crystal  symmetry  system  theory  remark  result  lab value
TiTa2W3  P-3m1  -  r2SCAN  -  cell volume per atom 16.5 Å³ per atom  -
rocksalt indium nitride  -  uniaxially strained by -1.5% along [110]  HSE06  without LO-TO splitting  highest optical phonon frequency at Γ 307 cm^-1  InN (F-43m): highest zone-centre phonon 457 cm⁻¹ (film, Raman scattering)
Ga2PAs  P3m1  -  r2SCAN+SOC  -  cell volume per atom 21.5 Å³ per atom  -
RbAgS  P4/nmm  -  PBEsol  doubtful  average electronic part of the relative permittivity 6.233; long-wavelength refractive index n∞ averaged over polarisation directions 2.497  -
Cu2STe  P-4m2  -  HSE06  -  DOS within ~0.2 eV of EF 0.431 states/eV per atom; ⟨vF⟩ 6.238 10⁵ m/s  -
BaSn2  P63/mmc  -  HSEsol+SOC  -  DOS within ~0.4 eV of EF 0.239 states/eV per atom  -
La3RuZn2  P4/mmm  -  vdW-DF-cx  -  cell volume per atom 24.2 Å³ per atom  -
10H-zinc sulfide  -  -  LDA  -  calculated minimum vertical band gap 2.073 eV  ZnS (zincblende, F-43m): band gap 3.66 eV (300 K)
ScPdAs  F-43m  -  r2SCAN  -  cell volume per atom 19.0 Å³ per atom  -
Ag2ZnSiS4  Pc  under biaxial strain of +3% in the (010) plane  PBEsol  -  cell volume per atom 20.7 Å³ per atom  -
TiHfB2  Amm2  -  r2SCAN  -  electron-phonon coupling constant λ 0.345; electronic mean free path at room temperature 6.303 nm  -
YSc3O6  R-3  -  MACE-MPA-0 (machine-learned potential)  -  ΔEf -3.59 eV atom⁻¹  -